Computed values

When GaPtRhNi in I-4m2 is calculated with r²SCAN, the magnetisation is 0.32 T and the spin polarisation at Fermi level is -53 %.

We ran r²SCAN on NiMgSc$_{4}$ in F-43m and found that its magnetisation is 0.13 T and its spin polarisation at Fermi level is 6 %.

We ran r²SCAN on Rh$_{6}$MnSc$_{5}$ in Immm and found that its magnetisation is 0.28 T and its spin polarisation at Fermi level is 19 %.

When Rh$_{5}$FeMg$_{2}$Si$_{2}$ in P4/mbm is calculated with r²SCAN, the magnetisation is 0.36 T and the spin polarisation at Fermi level is 0.0 %.

We ran r²SCAN on Ga$_{2}$MnTa$_{3}$C$_{2}$ in P3m1 and found that its magnetisation is 0.31 T and its spin polarisation at Fermi level is -25 %.

When Eu$_{2}$GeS$_{4}$ in P2$_{1}$/m is calculated with r²SCAN, the magnetisation is 0.96 T.

Experiment gives FeMnB2 (alloy, Pnma) a saturation moment per atom of 0.6816 μB (magnetometry). When FeMnB$_{2}$ in Amm2 is calculated with r²SCAN, the magnetisation is 1.55 T and the spin polarisation at Fermi level is -19 %.

We ran r²SCAN on In$_{4}$Pd$_{3}$Sr$_{8}$N$_{5}$ in Immm and found that its magnetisation is 0.018 T and its spin polarisation at Fermi level is -51 %.

When NaAg2CuCl5 in Cmc21 is calculated with r2SCAN+U+rVV10, the magnetisation is 0.056 T and the spin polarisation at Fermi level is -84 %.

When Ni12PtGa3 in P4/mmm is calculated with r²SCAN, the magnetisation is 0.37 T and the spin polarisation at Fermi level is -61 %.

We ran r²SCAN on Pt$_{2}$PdRh$_{6}$ in P4$_{2}$/mnm and found that its magnetisation is 0.062 T and its spin polarisation at Fermi level is 8 %.

We ran r²SCAN on KLiPuS3 in Cmcm and found that its magnetisation is 0.32 T.

When V$_{2}$Eu$_{3}$O$_{3}$S$_{4}$ in P6$_{3}$ is calculated with r²SCAN, the magnetisation is 0.35 T and the spin polarisation at Fermi level is 33 %.

When Nb4WSe10 in R3m is calculated with r2SCAN+rVV10, the magnetisation is 0.12 T and the spin polarisation at Fermi level is -67 %.

When Np$_{3}$PbTl$_{2}$O$_{12}$ in C2/m is calculated with r2SCAN+U, the magnetisation is 0.038 T.

We ran r²SCAN on InAuPd$_{14}$ in Amm2 and found that its magnetisation is 0.17 T and its spin polarisation at Fermi level is -65 %.